First-principles data

compound & space group & case & method & result & experimental value \\
\hline
CBr4 & I-42m & - & GW (G₀W₀@HSE06) & optical absorption threshold at 10 per micron 6.947 eV; reflectivity R(λ = 589 nm) 7.064 %; 589 nm refractive index 1.724; extinction coefficient κ (λ = 589 nm) 0.000; 193 nm refractive index 2.021; extinction coefficient κ (λ = 193 nm) 0.001 & CBr4 (monoclinic, C2/c): refractive index = 1.713 (at 589 nm, middle principal value) \\
Ag3P & Pm-3m & - & HISS & C44 0.94 GPa; ν_H 0.381 & - \\
MgGeS3 & C2/c & - & r2SCAN meta-GGA & calculated direct band gap 1.976 eV & - \\
Pb2CdO3 & I4/mmm & - & TASK & direction-averaged hole mass m_h (harmonic mean) 0.485 m_e & - \\
Lu6Cu2ZnAg3 & I4mm & - & DFT (PBEsol) & electronic DOS in a window of about ±0.4 eV centered on the Fermi energy 0.626 states/eV per atom; polycrystalline shear modulus in the Voigt-Reuss-Hill approximation 34.32 GPa; Young's modulus (Voigt–Reuss–Hill average) 90.57 GPa; C11 135.1 GPa; C12 45.56 GPa; C13 69.30 GPa & - \\
wurtz-kesterite Cu2ZnSiS4 & - & [100] axis strained uniaxially by -1.5% & HSE06 hybrid DFT & cell volume per atom 18.2 Å^3/atom & unstrained Cu2ZnSiS4 (Pmn21): volume = 18.26 Å³/atom (296 K, diffraction) \\
RhAu5 & C2/m & - & N12 & cell volume per atom 16.7 Å^3/atom & - \\
ordered Ta2Al0.5Ga0.5 & Cmmm & - & LAK & reflectivity R(λ = 589 nm) 52.20 %; 589 nm refractive index 3.572; extinction coefficient κ (λ = 589 nm) 2.998; 193 nm refractive index 1.651; extinction coefficient κ (λ = 193 nm) 2.419 & - \\